Simulation summary

With AM05, we obtain for Ti3Ge (No. 221) a mean atomic volume of 15.5 A^3/atom.

Calculations on BaRhAg2 (No. 166) with PBEsol yield an E_form of 0.01 eV per atom.

Calculations on HfAgPtZn (No. 119) with HSE06 yield a min. optical phonon freq. at Γ (imag. as negative) of 82.01 1/cm.

With PBEsol, we obtain for Cd5ZnS3Se3 (R3) a mh* (harmonic average over directions) of 0.236 mₑ.

With optB88-vdW, we obtain for In2CdF4 (No. 139) (ε_biax = +3.6% in the (001) plane) a strain energy of 11.33 meV per atom and a mean biaxial stress (tension positive) of 3.114 GPa.

With PBEsol+D3(BJ), we obtain for NaLi4NBr2 (No. 166) a mh* (harmonic average over directions) of 1.053 mₑ.

Calculations on Mn3Ga2Al (No. 65) ([010]–[001] shear strain: +4.5%) with HSE06 (remark: doubtful) yield a strain energy of 4.078 meV per atom and a τ_shear of 1.627 GPa.

Calculations on Ni2MoWGe4Si4 (C222) with HSE06 (remark: without LO-TO splitting) yield a highest phonon wavenumber at q = 0 (without LO–TO splitting) of 378 1/cm.

With r2SCAN, we obtain for open-framework silicon (Si24) ([010]–[001] shear strain: +3.38%) (remark: without LO-TO splitting) a highest phonon wavenumber at q = 0 (without LO–TO splitting) of 534 1/cm. Measurements on unstrained Si (Fd-3m) find a highest zone-centre phonon of 520.9 cm⁻¹ (Raman).

With optB88-vdW, we obtain for TiTaCr4 (No. 216) a mean atomic volume of 13.5 A^3/atom.

Calculations on SeOF2 (P1) with HSE06+D3(BJ) yield a mean atomic volume of 17.5 A^3/atom. In the lab, SeOF2 (Pca21) shows a volume of 16.44 Å³/atom (diffraction).

With r2SCAN, we obtain for Hf4RhIn (No. 123) (ε_biax = +2.4% in the (001) plane) (remark: doubtful) a strain energy of 8.808 meV per atom.